{"compound": "Mg₂CoSe₃", "space_group": "P3̄m1", "method": "r2SCAN+rVV10", "remark": "the magnetic order is undecided", "maximum atomic magnetic moment μ_max [μ_B]": 2.22, "μ0M [T]": 0.17, "abs(P(EF)) [%]": 21, "E(lowest non-FM order) − E(FM) [meV per magnetic atom]": 0.0}
{"compound": "ScGa₄N₅", "space_group": "R3m", "method": "r²SCAN", "mean atomic volume [Å3/atom]": 12}
{"compound": "GdTi₄Fe₅", "space_group": "P4/m", "system": "(120) surface plane", "method": "r²SCAN", "surface energy [J/m2]": 1.8}
{"compound": "HfNbFe₃Cu", "space_group": "R3m", "method": "r²SCAN", "maximum atomic magnetic moment μ_max [μ_B]": 2.37, "μ0M [T]": 0.00, "abs(P(EF)) [%]": 0.00}
{"compound": "SiO₂", "space_group": "P2", "method": "r2SCAN+rVV10", "mean atomic volume [Å3/atom]": 17, "measured": "SiO2 (P3221): volume = 12.56 Å³/atom (diffraction)"}
{"compound": "NaHgAs", "space_group": "Cmcm", "method": "r2SCAN+rVV10", "mean atomic volume [Å3/atom]": 26}
{"compound": "RuIr₁₁", "space_group": "Cmmm", "method": "r²SCAN", "formation energy ΔEcp relative to the most competing phases [meV per atom]": 2, "E_coh per atom [eV/atom]": 7.08, "density of states at the Fermi energy [per eV per atom]": 0.78}
{"compound": "Ni₃MoO₆", "space_group": "P2₁/c", "method": "r2SCAN+U", "mean atomic volume [Å3/atom]": 10}
{"compound": "Ni11Sb", "space_group": "P4/nmm", "method": "r²SCAN", "remark": "the magnetic order is undecided", "maximum atomic magnetic moment μ_max [μ_B]": 0.85, "μ0M [T]": 0.59, "abs(P(EF)) [%]": 64, "E(lowest non-FM order) − E(FM) [meV per magnetic atom]": 0.0}
{"compound": "ZnNi₄NbO₈", "space_group": "R3m", "method": "r2SCAN+U", "ρ_calc [g cm⁻³]": 5.78, "formation energy ΔEcp relative to the most competing phases [meV per atom]": 74, "density of states at the Fermi energy [per eV per atom]": 0.30}
{"compound": "SrAgNbO₄", "space_group": "Cc", "method": "r²SCAN", "ρ_calc [g cm⁻³]": 5.65, "formation energy ΔEcp relative to the most competing phases [meV per atom]": 59, "E_coh per atom [eV/atom]": 5.70}
{"compound": "CdMn₃O₄", "space_group": "P4̄3m", "method": "r2SCAN+U", "maximum atomic magnetic moment μ_max [μ_B]": 4.04, "μ0M [T]": 0.00, "E(lowest non-FM order) − E(FM) [meV per magnetic atom]": -100}
{"compound": "MoNi₄P", "space_group": "P2₁/m", "method": "r²SCAN", "remark": "the magnetic order is undecided", "total magnetic moment per atom [μB/atom]": 0.2}
{"compound": "Ho₄Ga₂AlSi₂", "space_group": "Cm", "method": "r²SCAN", "formation enthalpy [eV/atom]": -0.8}
{"compound": "AuVCl6", "space_group": "P-1", "method": "r2SCAN+U+rVV10", "remark": "the magnetic order is undecided", "maximum atomic magnetic moment μ_max [μ_B]": 0.90, "μ0M [T]": 0.05, "E(lowest non-FM order) − E(FM) [meV per magnetic atom]": 0.0}
{"compound": "Fe₅B₂S", "space_group": "I4/mcm", "method": "r²SCAN", "formation enthalpy [eV/atom]": -0.2}
{"compound": "Na₄CdOF₄", "space_group": "P4/mmm", "method": "r²SCAN", "bulk modulus B [GPa]": 72}
{"compound": "AlMoO3(PO4)", "space_group": "P21", "method": "r2SCAN+rVV10", "ρ_calc [g cm⁻³]": 3.19, "formation energy ΔEcp relative to the most competing phases [meV per atom]": 53, "E_coh per atom [eV/atom]": 5.84}
{"compound": "tellurobismuthite (Bi₂Te₃)", "method": "HSE", "calculated Eg (direct) [eV]": 0.86, "measured": "smallest direct gap = 0.18 eV"}
{"compound": "rocksalt SrSe", "space_group": "Fm3̄m", "method": "r²SCAN", "total magnetic moment per atom [μB/atom]": 0.0}
{"compound": "Ga₂RuO₆", "space_group": "C2/m", "method": "r²SCAN", "remark": "the magnetic order is undecided", "maximum atomic magnetic moment μ_max [μ_B]": 1.12, "μ0M [T]": 0.00}
{"compound": "NiIr", "space_group": "P4/mmm", "method": "r²SCAN", "formation enthalpy [eV/atom]": 0.1}
{"compound": "BaTa₅Ni₃", "space_group": "C2/m", "method": "r²SCAN", "mean atomic volume [Å3/atom]": 22}
{"compound": "GeMoSe₅", "space_group": "P1̄", "method": "r2SCAN+rVV10", "ρ_calc [g cm⁻³]": 5.08, "formation energy ΔEcp relative to the most competing phases [meV per atom]": 20, "E_coh per atom [eV/atom]": 3.80}
{"compound": "Na₂OsVO₆", "space_group": "C2/m", "system": "(100) surface plane", "method": "r²SCAN", "electron work function [eV]": 4.1}
{"compound": "LaMg2ScO5", "space_group": "Cmcm", "method": "r²SCAN", "formation enthalpy [eV/atom]": -3.3}
{"compound": "MnBe3", "space_group": "R-3m", "method": "r²SCAN", "ρ_calc [g cm⁻³]": 3.67, "formation energy ΔEcp relative to the most competing phases [meV per atom]": 30, "E_coh per atom [eV/atom]": 3.81, "density of states at the Fermi energy [per eV per atom]": 0.18}
{"compound": "Sn₃S₅", "space_group": "Pnma", "method": "r2SCAN+rVV10", "mean atomic volume [Å3/atom]": 25}
{"compound": "MgAgBi", "space_group": "Pnma", "method": "r2SCAN+rVV10", "ρ_calc [g cm⁻³]": 8.01, "formation energy ΔEcp relative to the most competing phases [meV per atom]": 69, "E_coh per atom [eV/atom]": 2.60, "density of states at the Fermi energy [per eV per atom]": 0.15}
{"compound": "In₃O₂", "space_group": "Cmme", "method": "r²SCAN", "total magnetic moment per atom [μB/atom]": 0.0}
{"compound": "YCoC", "space_group": "P42/mmc", "method": "r²SCAN", "ρ_calc [g cm⁻³]": 5.79, "E_coh per atom [eV/atom]": 5.86, "density of states at the Fermi energy [per eV per atom]": 0.325}
{"compound": "AlGe₅", "space_group": "P6₃/mmc", "method": "r²SCAN", "total magnetic moment per atom [μB/atom]": 0.0}